Calculated properties

We ran MACE-MPA-0 (machine-learned potential) on MnFe4 (C2/m) and found that its volume per atom is 11.5 Å³/atom.
We ran TPSSh on CdZn2SeTe2 (P3m1) (+1.5% uniaxial strain along [11-20], other dimensions held) and found that its calculated lowest direct band-gap energy E_dir is 0.877 eV.
We ran PET-MAD-S 1.6 (machine-learned potential) on Si (P42/mnm) and found that its volume per atom is 23.1 Å³/atom. When Si (Fd-3m) is measured, the volume is 20.02 Å³/atom (298 K, diffraction).
We ran r2SCAN meta-GGA on Li2CdSiTe4 (I-42m) (-2.25% uniaxial strain along [001], other dimensions held) and found that its calculated E_gap is 1.70 eV.
When ScSi2 (Cmcm) is calculated with r2SCAN meta-GGA, the mean density of states in a window of roughly ±0.2 eV centred on E_F is 0.356 states/eV per atom.
When Pt2PdTeSe5 (Cm) is calculated with MACE-MPA-0 (machine-learned potential) (remark: doubtful: it relaxed to a cell whose proportions differ from the given one's by over 8%), the ΔH_f is -0.37 eV atom⁻¹.
When PbAl2SnO6 (P4/mmm) is calculated with mBEEF, the volume per atom is 10.3 Å³/atom.
When NiTiO3 (R32) is calculated with mBEEF (remark: not the ground state), the largest atomic spin magnetic moment is 1.640 μ_B. Experimentally, NiTiO3 (R-3) has an ordered moment of 2.3 μB (for Ni, neutron diffraction).
When MnFe3PtNi3 (Imm2) (-1% biaxial strain in the (001) plane) is calculated with PET-OMat-S (machine-learned potential), the E_strain is 1.259 meV per atom and the direction-averaged in-plane stress σ_ip (positive for tension) is -1.678 GPa.
When Ti2ScN (R-3m) is calculated with PBEsol+SOC, the calculated E_gap is 0.00 eV.
When PtCo4Pd (P3m1) is calculated with DFT (PBEsol) (remark: doubtful), the magnetocrystalline anisotropy K per atom (K > 0 for an easy axis) is 0.073 meV per atom and the MAE per unit volume (positive for easy-axis anisotropy) is 0.960 MJ/m³.
When C6H14N2O10 (P-1) is calculated with HSE06+D3(BJ) (remark: doubtful), the effective mass of electrons is 5.79 m_0.
We ran r2SCAN meta-GGA on CO2 (Pbcn) and found that its effective mass of electrons is 0.72 m_0.
We ran HSE06 hybrid DFT on SrCaPd2Al4Si2 (C2) (-1.2% biaxial strain in the (100) plane) and found that its mean density of states in a window of roughly ±0.2 eV centred on E_F is 0.219 states/eV per atom and its direction-averaged in-plane stress σ_ip (positive for tension) is -1.997 GPa.
When Cd7BeS6Se2 (P3m1) (-2% biaxial strain in the (11-20) plane) is calculated with DFT (PBEsol), the effective mass of electrons is 0.13 m_0.
When Pb2BO3Br (P321) is calculated with DFT (PBEsol), the bulk modulus B_0 is 33 GPa.
We ran r2SCAN meta-GGA on ZnInGaO4 (Imma) (remark: doubtful) and found that its harmonic mean of the directional hole effective masses is 1.439 m_0.
We ran HSE06+D3 on AlInSe3 (R3m) and found that its calculated lowest direct band-gap energy E_dir is 2.193 eV.
We ran SG4 on Ni2In3 (P-3m1) (+2.4% uniaxial strain along [0001]) and found that its volume per atom is 17.6 Å³/atom. When unstrained Ni2In3 (P-3m1) is measured, the volume is 17.65 Å³/atom (diffraction).
We ran r2SCAN-L on Ti2SnP (P63/mmc) and found that its mean density of states in a window of roughly ±0.2 eV centred on E_F is 0.855 states/eV per atom.
We ran DFT (PBEsol) on PdCuAu6 (I4/mmm) and found that its ΔH_f is -0.05 eV atom⁻¹.
When Ba2AuN (Cmcm) is calculated with r2SCAN meta-GGA, the volume per atom is 27.4 Å³/atom.
We ran r2SCAN+D3(BJ) on SeOCl2 (P21/m) (at 0.5 GPa) and found that its volume per atom is 23.4 Å³/atom.
When Fe8P2Sb5As (Cm) is calculated with DFT (PBEsol) (remark: doubtful), the mean density of states in a window of roughly ±0.4 eV centred on E_F is 0.811 states/eV per atom, the spin polarisation of the electronic states near the Fermi level is -14.99 % and the largest atomic spin magnetic moment is 0.887 μ_B.